Computed values

Cu2Zn3O5 in R3m; SevenNet-l3i5 (machine-learned potential); ΔE$_{f}$ -1.01 eV atom⁻¹
Cr$_{2}$SiO$_{4}$ in Fddd; DFT-LDA; net magnetization 0.00 μB/atom
CaOsO$_{3}$ in I4/mcm; DFT (PBE); volume per atom 12.1 Å^3/atom
ScLuO$_{3}$ in I4/mcm; SevenNet-0 (machine-learned potential); volume per atom 13.2 Å^3/atom
In$_{6}$AlSb$_{7}$ in I$\bar{4}$m2; PET-OMAD-S (machine-learned potential); bulk modulus B 45 GPa
Pb$_{2}$FeBiO$_{6}$ in P4/mmm; RPBE; ΔE$_{f}$ -0.87 eV atom⁻¹
NdGeSi in Imma, -4.5% biaxial strain parallel to (001); DFT (PBE); net magnetization 1.15 μB/atom
Ca$_{2}$TiSiO$_{6}$ in P4/mmm; GW (G0W0 from PBE); calculated energy band gap 3.80 eV
Cd$_{2}$SeTe in R3m, -1.5% biaxial strain parallel to (0001); DFT (PBEsol) (remark: doubtful: the gap is so narrow that the bands may be crossed or inverted); calculated energy band gap 0.09 eV
W$_{2}$MoN$_{3}$ in P3m1, +2% biaxial strain parallel to (0001); AM05; DOS within ~0.4 eV of E$_{F}$ 0.692 states/eV per atom; half-trace of the in-plane stress tensor (compression negative) 7.633 GPa
GaAl2PAs2 in P3m1, +2% biaxial strain in the (0001) plane; DFT (PBEsol) (remark: without LO-TO splitting); highest phonon wavenumber at q = 0 (without LO–TO splitting) 388 cm⁻¹
ZrTiO$_{4}$ in P$\bar{4}$m2, pressure: 8 GPa; revTPSS; volume per atom 10.2 Å^3/atom
InGa in Aem2, -1.2% uniaxial strain along [001]; DFT-LDA; volume per atom 22.8 Å^3/atom
CdSnS2 in P4/nmm; rev-vdW-DF2; density 5.073 g cm⁻³; average distance from each atom to its closest neighbor 2.649 Å; lattice constant a 4.970 Å; c 7.824 Å; ⟨d$_{NN}$⟩ (S site, 4-fold coordination) 2.693 Å
tolbachite (CuCl$_{2}$) in C2/m; rev-vdW-DF2; volume per atom 21.4 Å^3/atom; vs observed: volume 21.92 Å³/atom (diffraction)
Ca$_{3}$S$_{2}$Se in P$\bar{6}$m2; DFT (PBEsol); conduction-band effective mass 0.57 mₑ
SnWO5 in Pmc21, +2% uniaxial strain along [001], other dimensions held; DFT (PBEsol); conduction-band effective mass 1.26 mₑ
Sc4In3N7 in R-3m, R-3m order with 29% unlike pairs; DFT (PBEsol); energy relative to the R$\bar{3}$m ordering with 14% unlike pairs 8.319 meV/atom
Ir$_{4}$PtNi$_{2}$Al in R$\bar{3}$m, at the lattice parameters of Co$_{4}$PtNi$_{2}$Al; DFT (PBEsol); DOS within ~0.2 eV of E$_{F}$ 1.050 states/eV per atom
YSc$_{2}$N$_{3}$ in C2/m, +3% (100) biaxial strain, out-of-plane dimension fixed; r2SCAN meta-GGA (remark: doubtful); strain energy 31.68 meV/atom
rock-salt AlN; CHGNet 0.3.0 (machine-learned potential); VRH shear modulus G 135.8 GPa; Young's modulus (Voigt–Reuss–Hill average) 336.9 GPa; elastic modulus C$_{11}$ 310.0 GPa; elastic modulus C$_{12}$ 169.0 GPa; elastic modulus C$_{44}$ 210.3 GPa; ν$_{VRH}$ 0.240; vs observed: AlN (P63mc): shear modulus 126 GPa (ceramic, hot-pressed), Poisson's ratio 0.25 (ceramic, 298 K); AlN (phase not stated): Young's modulus 300 GPa (ceramic, solid-phase sintered)
YAlPAs in R3m, on the lattice of InAlPAs; HSE06@PBE; calculated minimum direct band gap 2.564 eV
GeSe, sheet, -1.5% biaxial strain in its plane; HSE06 hybrid DFT (remark: doubtful); calculated minimum direct band gap 1.119 eV
InGaAl₂O₆ in Cm; PBE+D4 (remark: doubtful: it includes the strain energy of another functional's geometry); ΔE$_{f}$ -2.42 eV atom⁻¹